Computed values

## monoclinic Rb$_{3}$Fe$_{2}$O$_{5}$ (rubidium iron oxide) in #8
r2SCAN+U results
mass density: 3.33 g cm⁻³

## tetragonal Li$_{2}$MgNiH$_{4}$ (lithium magnesium nickel hydride) in #82
DFT-HSE06 results
computed E$_{g}$: 1.44 eV

## cubic quadruple perovskite PrMn$_{7}$O$_{12}$
DFT-r2SCAN results
remark: 4f levels left out
computed E$_{g}$: 0.00 eV

## monoclinic LaVO$_{2}$N in #5
DFT-r2SCAN results
maximum atomic magnetic moment μ$_{max}$: 0.83 μ_B
net magnetization: 0.00 T
energy of the lowest non-ferromagnetic order relative to the ferromagnetic state: -27 meV per magnetic atom

## KMnHS in Cc
r2SCAN+rVV10 results
largest altermagnetic splitting between spin-up and spin-down bands: 0.36 eV
avg. altermagnetic splitting ΔE$_{avg}$: 0.064 eV
energy gain of the most stable altermagnetic configuration over the lowest non-altermagnetic one: 52.8 meV per magnetic atom

## rhombohedral Sr$_{3}$W$_{2}$O$_{9}$ (strontium tungsten oxide) in #167
r2SCAN+rVV10 results
mass density: 7.01 g cm⁻³
E$_{compound}$ − E$_{competing}$ phases: 63 meV/atom
E$_{coh}$ per atom: 6.37 eV per atom

## tetragonal Tl$_{2}$HgTiSe$_{4}$ (thallium mercury titanium selenide) in #121
evGW0 from PBE results
smallest direct gap from eigenvalue self-consistent GW0: 1.88 eV

## tetragonal Cs$_{2}$PtO$_{4}$ (cesium platinum oxide) in #139
r2SCAN+rVV10 results
mass density: 5.10 g cm⁻³
E$_{compound}$ − E$_{competing}$ phases: 169 meV/atom
E$_{coh}$ per atom: 3.66 eV per atom

## orthorhombic ZrV$_{2}$C$_{2}$ (zirconium vanadium carbide) in #18
DFT-PBE results
cell volume per atom: 12.0 Å³ per atom

## tetragonal CaAu$_{2}$Sn$_{2}$ intermetallic in #129
DFT-r2SCAN results
mass density: 9.19 g cm⁻³
E$_{coh}$ per atom: 3.59 eV per atom
N(E$_{F}$): 0.328 per eV per atom

## MnSn(BO3)2 in R-3
r2SCAN+U results
mass density: 4.77 g cm⁻³
E$_{compound}$ − E$_{competing}$ phases: -31 meV/atom
lab value: density 4.81 g/cm³ (tusionite)

## triclinic Co$_{6}$Fe$_{3}$Ge$_{3}$O$_{16}$ in #1
DFT-r2SCAN results
cell volume per atom: 10.3 Å³ per atom

## orthorhombic KNbB$_{2}$O$_{6}$ in #31
DFT-HSE06 results
computed E$_{g}$: 5.05 eV

## chalcopyrite lithium indium diselenide
r2SCAN+rVV10 results
ΔE$_{f}$: -1.03 eV per atom

## hexagonal TiBeSi (titanium beryllium silicide) in #194
DFT-PBE results
total magnetic moment per atom: 0.00 μB per atom

## monoclinic KThF$_{4}$ (potassium thorium fluoride) in #6
DFT-r2SCAN results
maximum atomic magnetic moment μ$_{max}$: 0.46 μ_B
net magnetization: 0.00 T
energy of the lowest non-ferromagnetic order relative to the ferromagnetic state: -27 meV per magnetic atom

## trigonal RhAuSn$_{2}$ intermetallic in #164
DFT-r2SCAN results
cell volume per atom: 20.6 Å³ per atom

## orthorhombic BiNBr$_{3}$ in #22
DFT-r2SCAN results
cell volume per atom: 41.4 Å³ per atom

## orthorhombic Li$_{7}$Ce$_{2}$Co$_{2}$ intermetallic in #65
DFT-r2SCAN results
mass density: 3.25 g cm⁻³
E$_{compound}$ − E$_{competing}$ phases: 83 meV/atom
E$_{coh}$ per atom: 2.57 eV per atom
N(E$_{F}$): 0.71 per eV per atom

## BeAl2Te4 in I-4
HSEsol results
computed minimum direct band gap: 2.31 eV
mass density: 4.85 g cm⁻³
E$_{compound}$ − E$_{competing}$ phases: -9 meV/atom

## cubic Fe$_{2}$CoPd intermetallic in #225
DFT-r2SCAN results
maximum atomic magnetic moment μ$_{max}$: 3.24 μ_B
net magnetization: 1.95 T
absolute spin polarisation at the Fermi level: 79 %
energy of the lowest non-ferromagnetic order relative to the ferromagnetic state: 145 meV per magnetic atom

## monoclinic MnO(SeO$_{3}$) in #12
r2SCAN+rVV10 results
ΔE$_{f}$: -1.31 eV per atom

## orthorhombic Si$_{2}$H$_{6}$S in #34
DFT-HSE06 results
computed minimum direct band gap: 5.30 eV

## pyrochlore silver antimonate
DFT-PBE results
cell volume per atom: 14.2 Å³ per atom
lab value: volume 13.44 Å³/atom (298 K, diffraction)

## hexagonal RbAcS$_{2}$ (rubidium actinium sulfide) in #186
DFT-HSE06 results
total magnetic moment per atom: 0.00 μB per atom

## orthorhombic LiCaVO$_{4}$ (lithium calcium vanadium oxide) in #24
DFT-r2SCAN results
E$_{compound}$ − E$_{competing}$ phases: 24 meV/atom

## cubic La$_{3}$GaBr$_{3}$ (lanthanum gallium bromide) in #221
r2SCAN+rVV10 results
ΔE$_{f}$: -1.61 eV per atom

## rhombohedral tin telluride in #160
r2SCAN+rVV10 results
cell volume per atom: 31.9 Å³ per atom
lab value: SnTe (Fm-3m): volume 31.55 Å³/atom (diffraction)

## orthorhombic bismuth oxide in #33
DFT-r2SCAN results
mass density: 9.13 g cm⁻³
E$_{compound}$ − E$_{competing}$ phases: 58 meV/atom
E$_{coh}$ per atom: 3.84 eV per atom
lab value: Bi2O3 (P21/c): cohesive energy 3.61 eV per atom (heats of formation); Bi2O3 (bismite, P21/c): density 9.2 g/cm³ (298 K)

## orthorhombic Nd$_{4}$N$_{2}$S$_{3}$ in #58
DFT-PBE results
remark: 4f levels left out
computed minimum direct band gap: 1.53 eV

## monoclinic KNa$_{5}$Nb$_{2}$O$_{8}$ (potassium sodium niobium oxide) in #6
PET-MAD, harmonic (on a structure that the potential relaxed and DFT didn't) results
lowest Γ-point optical phonon frequency from a machine-learned potential (negative if imaginary): 76 cm^-1
maximum phonon frequency at Γ from a machine-learned interatomic potential (no NAC): 801 cm^-1
lowest vibrational wavenumber among modes that double the unit cell (machine-learned force field, negative when imaginary): 44 cm^-1
MLIP minimum phonon frequency ω$_{min}$ (negative if imaginary, otherwise 0): 0 cm^-1
MLIP maximum phonon frequency: 812 cm^-1
first moment of the normalised phonon DOS from a machine-learned potential: 303 cm^-1

## CaOs2P2 in I4/mmm
r2SCAN+rVV10 results
total magnetic moment per atom: 0.00 μB per atom